compound	experiment	method	bulk modulus K [GPa]
mullite-type Ga₄Bi₂O₉	bulk modulus 102 GPa (synchrotron powder XRD in diamond anvil cell)	vdW-DF3-opt2	93